First-principles data

Within PBEsol, MgCdZnS3 (P3m1) is found to have a calculated smallest direct gap of 1.467 eV. Pt3ZnO6 (Cmmm) was studied in GW (G0W0@PBEsol), where its calculated smallest direct gap equals 1.024 eV. A sheet of BiAsTa2O4S4 was studied in HSE06, where its calculated smallest direct gap equals 3.200 eV. Within HSE06@PBE, HgZnS2 (P6_3mc) is found to have a calculated smallest direct gap of 1.365 eV. CdZnSi2O6 (R3) (+4.5% biaxial strain in (0001), no Poisson relaxation) was studied in PBEsol, where its calculated smallest direct gap equals 2.596 eV. cubic perovskite calcium titanium oxide was studied in r2SCAN, where its calculated smallest direct gap equals 2.789 eV. Experimentally, CaTiO3 (orthorhombic perovskite, Pnma) has a smallest direct gap of 3.5 eV (Gamma-Gamma, approximate). Within GW (G0W0@PBE), 4H-SiC (P63mc) (+1.5% biaxial strain in the (0001) plane, other dimensions held) is found to have a calculated smallest direct gap of 4.277 eV. Experimentally, unstrained SiC (3C, F-43m) has a smallest direct gap of 6.0 eV (298 K). Within rVV10, Mo2S2SeTe (P3m1) (biaxial ε∥ = +1%, (0001) plane) is found to have a calculated smallest direct gap of 0.970 eV. Al2AsSb (R3m) (+1.5% shear, axes [1-100] and [0001]) was studied in HSE06@PBE, where its calculated smallest direct gap equals 1.185 eV. Within PBEsol, HfTiO4 (hafnium titanate) (P-4m2) (P = 5 GPa) is found to have a calculated smallest direct gap of 2.397 eV. Within PBE, Li2TaSbO6 (R-3) is found to have a calculated smallest direct gap of 3.268 eV. Within PBE, a 2D sheet of Sn5S9Se (+2% in-plane biaxial strain) is found to have a calculated smallest direct gap of 1.317 eV. Within PBE, GaAlO3 (Cm) (+1.5% biaxial strain in the (100) plane, other dimensions held) is found to have a calculated smallest direct gap of 3.084 eV. Experimentally, GaAlO3 (alloy, R-3c) has a band gap of 6.45 eV (film, XPS energy-loss onset). Within PBE0@PBE, a 2D sheet of Ga2TeSe is found to have a calculated smallest direct gap of 2.641 eV. Within PBEsol, KScHf2O6 (Amm2) (P = 10 GPa) is found to have a calculated smallest direct gap of 3.818 eV. Within HSE06, GeSi2O6 (C2) (biaxial ε∥ = +1%, (001) plane) is found to have a calculated smallest direct gap of 6.951 eV.